Compound & Symmetry & Theory & Remark & Result & measured \\
\hline
kyanite (Al2SiO5) & P-1, no. 2 & hybrid DFT (HSE06) & - & calculated least direct gap 7.83 eV; density 3.67 g/cm³ & band gap = 9.4 eV (kyanite, 300 K, normal-incidence specular reflectance), density = 3.6 g/cm³ (kyanite, specific gravity) \\
InAl4N5 & P21 & hybrid DFT (HSE06) & - & calculated least direct gap 4.20 eV & Al0.8In0.2N (alloy, P63mc): band gap = 4.24 eV (film, along c, 300 K, spectroscopic ellipsometry) \\
CsSn3Sb3 & Pnma, no. 62 & hybrid DFT (HSE06) & - & calculated least direct gap 1.02 eV; density 5.30 g/cm³; energy above competing phases -46 meV/atom & - \\
ZnSiF6 & R-3, no. 148 & DFT (r2SCAN) & - & calculated least direct gap 7.03 eV & - \\
Ga2SnTe4 & I422, no. 97 & hybrid DFT (HSE06) & - & calculated least direct gap 1.36 eV; calculated band gap with spin-orbit coupling 0.86 eV & - \\
PbTi3O7 & R-3m & hybrid DFT (HSE06) & - & calculated least direct gap 3.50 eV; calculated band gap with spin-orbit coupling 3.21 eV; density 6.19 g/cm³; energy above competing phases 90 meV/atom & PbTi3O7 (monoclinic, P21/m): density = 5790 kg/m³ \\
SnB2O3F2 & P31m, no. 157 & hybrid DFT (HSE06) & - & calculated least direct gap 5.97 eV & - \\
SnGe2O6 & C2/c, no. 15 & hybrid DFT (HSE06) & - & calculated least direct gap 4.33 eV & - \\
MgSc2S4 thiospinel & - & hybrid DFT (HSE06) & - & calculated least direct gap 2.63 eV & band gap = 3.0 eV (powder, 300 K, optical) \\
Bi2MgTiO6 & R3, no. 146 & hybrid DFT (HSE06) & - & calculated least direct gap 4.25 eV; calculated band gap with spin-orbit coupling 3.81 eV; density 7.70 g/cm³; energy above competing phases 25 meV/atom & - \\
Zn2HfTiN4 & Cc, no. 9 & DFT (PBEsol) & - & calculated least direct gap 1.53 eV & - \\
Cs4HgCdSn2 & P42/m & hybrid DFT (HSE06) & - & calculated least direct gap 0.99 eV & - \\
Mg4CuAg3Sb4 & I-4c2 & hybrid DFT (HSE06) & - & calculated least direct gap 0.68 eV & - \\
BaLaThCu3Sb4 & Cc, no. 9 & hybrid DFT (HSE06) & - & calculated least direct gap 0.68 eV & - \\
BaW6Br11Cl3 & R3 & hybrid DFT (HSE06) & - & calculated least direct gap 4.01 eV; calculated band gap with spin-orbit coupling 3.80 eV & - \\
Hg3CdS4 & I-42m, no. 121 & hybrid DFT (HSE06) & - & calculated least direct gap 0.82 eV & - \\
KPrCdZnS4 & P3m1, no. 156 & hybrid DFT (HSE06) & 4f levels left out & calculated least direct gap 2.92 eV; calculated band gap with spin-orbit coupling 2.89 eV & - \\
TiZnSb2 & I-42d & r²SCANh & - & calculated least direct gap 1.47 eV; calculated band gap with spin-orbit coupling 1.01 eV; density 5.01 g/cm³; energy above competing phases 341 meV/atom & - \\
delafossite CuInO2 & R-3m & hybrid DFT (HSE06) & - & calculated least direct gap 2.65 eV; density 6.37 g/cm³; energy above competing phases -9 meV/atom & - \\
PbHfCl6 & C2/c, no. 15 & hybrid DFT (HSE06) & - & calculated least direct gap 4.48 eV; calculated band gap with spin-orbit coupling 3.87 eV & - \\
LiAsO3 & R3c, no. 161 & hybrid DFT (HSE06) & - & calculated least direct gap 3.43 eV; calculated band gap with spin-orbit coupling 3.33 eV & - \\
NaGa3N3H & P3m1, no. 156 & hybrid DFT (HSE06) & - & calculated least direct gap 1.96 eV; density 4.88 g/cm³; energy above competing phases 39 meV/atom & - \\
ZnBeTe2 & Pna21, no. 33 & hybrid DFT (HSE06) & - & calculated least direct gap 2.74 eV; calculated band gap with spin-orbit coupling 2.43 eV; density 5.38 g/cm³; energy above competing phases 14 meV/atom & - \\
NaBi4Mg2O4F9 & Cmc21, no. 36 & hybrid DFT (HSE06) & - & calculated least direct gap 4.51 eV; density 7.07 g/cm³; energy above competing phases -1 meV/atom & - \\
C14H24 & C2/m, no. 12 & HSE06+D3 & - & calculated least direct gap 3.90 eV; density 0.94 g/cm³; energy above competing phases 97 meV/atom & - \\
CdAlSbTe & R3m & hybrid DFT (HSE06) & - & calculated least direct gap 1.78 eV & - \\
TlCu2TaTe4 & C2 & hybrid DFT (HSE06) & - & calculated least direct gap 1.61 eV & - \\
Mo19S32 & R3m, no. 160 & hybrid DFT (HSE06) & - & calculated least direct gap 0.14 eV & - \\
CaHf(BO3)2 & R-3 & hybrid DFT (HSE06) & - & calculated least direct gap 6.98 eV & - \\
SrPt4As6 & R-3, no. 148 & hybrid DFT (HSE06) & - & calculated least direct gap 1.24 eV; density 10.14 g/cm³; energy above competing phases 13 meV/atom & - \\
ZrCl2 & P63/mmc, no. 194 & hybrid DFT (HSE06) & - & calculated least direct gap 2.00 eV & - \\
SiNOF5 & P1, no. 1 & hybrid DFT (HSE06) & - & calculated least direct gap 4.89 eV & - \\